Calculated properties

Hg₃PoF₆ in #148
functional: HSE06 hybrid DFT
calculated bandgap: 2.77 eV

LaSbPo in #11
functional: HSE06 hybrid DFT
calculated bandgap: 0.00 eV

CsMgSb in P-6m2
functional: r2SCAN+rVV10
calculated bandgap: 1.19 eV

GeSbTe2Cl in R3m
functional: r2SCAN+rVV10
calculated bandgap: 0.94 eV

PaIr₂BeSi in #107
functional: r2SCAN meta-GGA
calculated bandgap: 0.00 eV

LiGaF₄ in #13
functional: r2SCAN meta-GGA
calculated bandgap: 6.73 eV

Rb₂S₃ in #36
functional: DD-r2SCANH with spin-orbit coupling
calculated bandgap: 3.43 eV

LiCaAs in #62
functional: GW (G₀W₀@r2SCAN)
calculated bandgap: 2.35 eV

GaONCl₄ in #1
functional: HSE06 hybrid DFT
calculated bandgap: 2.69 eV

SnSbSe₂Cl in #160
functional: r2SCAN+rVV10
calculated bandgap: 0.97 eV

CaAlSiH in #164
functional: HSE06 hybrid DFT
calculated bandgap: 0.66 eV

ordered Hf₀.₅Zr₀.₅O₂ in #6
functional: GW (G₀W₀@r2SCAN)
calculated bandgap: 5.60 eV

K₂(NO₂)Cl in #26
functional: HSE06+D3
calculated bandgap: 4.25 eV

α-PbO2-type MgH₂
functional: HSE06 hybrid DFT
calculated bandgap: 4.73 eV

beta-GeS₂ in #14
functional: HSE06 hybrid DFT
calculated bandgap: 3.47 eV
expt.: GeS2 (phase not stated): band gap 3.4 eV

CsLaTe₂ in #166
functional: G0W0 with spin-orbit coupling
calculated bandgap: 2.34 eV

Li₂PtO₃ in #12
functional: HSE06 hybrid DFT
calculated bandgap: 3.74 eV
expt.: band gap 2.3 eV (UV-visible reflectance)

NaBaOsH₇ in #1
functional: r2SCAN meta-GGA
calculated bandgap: 3.14 eV

tetragonal NaBH₄ in #137
functional: DD-r2SCANH
calculated bandgap: 9.70 eV

Pr2O3 in P-4m2
functional: HSE06 hybrid DFT
remark: 4f levels left out
calculated bandgap: 2.99 eV
expt.: Pr2O3 (hexagonal, P-3m1): band gap 3.8 eV

Hg₃PClF₅ in #8
functional: r2SCAN+rVV10
calculated bandgap: 0.00 eV

HfAu in #129
functional: r2SCAN meta-GGA
calculated bandgap: 0.00 eV

CsK₂As₇P₄ in #14
functional: r2SCAN+rVV10
calculated bandgap: 1.59 eV

PbTa₂O₆ in #162
functional: HSE06 hybrid DFT
calculated bandgap: 3.85 eV